Calculated properties

* Sn(SCN)F in No. 62: rev-vdW-DF2 calculated band gap 2.7 eV
* Cu$_2$ZnSiTe$_2$Se$_2$ in No. 5: HSE06 calculated band gap 1.5 eV
* PdSeO3 in C2/m: an optimally tuned hybrid with spin-orbit coupling calculated band gap 2.6 eV [experiment: PdSeO3 (P21/m): optical gap 2.71 eV (nanostructure, 2 layers, UV-vis absorption)]
* Ti(SeO3)2 in P21/c: HSE06 calculated band gap 4.0 eV
* 6H-perovskite Ba$_3$ZnSb$_2$O$_9$: G0W0 with spin-orbit coupling calculated band gap 4.6 eV
* Zn$_2$GeTe$_4$ in No. 121: HSE06 calculated band gap 1.1 eV
* orthorhombic caesium molybdate: HSE06 calculated band gap 6.2 eV
* Cu$_8$In$_7$CrSe$_8$S$_8$ in No. 5: HSEsol calculated band gap 0.5 eV
* Ba$_{16}$ZrSn$_7$S$_{32}$ in No. 1: r2SCAN+rVV10 calculated band gap 2.5 eV
* Y5AuTe4 in P-1, no. 2: r2SCAN calculated band gap 0.0 eV
* rock-salt zinc sulphide in No. 225: HSE06 calculated band gap 0.7 eV [experiment: ZnS (β, zincblende, F-43m): band gap 3.84 eV]
* Bi$_3$GaS$_6$ in No. 36: r2SCAN+rVV10 calculated band gap 1.7 eV
* Sb$_3$O$_4$F in No. 13: r2SCAN+rVV10 calculated band gap 2.9 eV
* Sr$_2$SeBr$_2$ in No. 164: HSE06+D3 calculated band gap 4.3 eV
* InSiSe3 in R-3: HSE06 calculated band gap 1.7 eV
* AgPtO$_2$ in No. 10: an optimally tuned hybrid with spin-orbit coupling calculated band gap 1.7 eV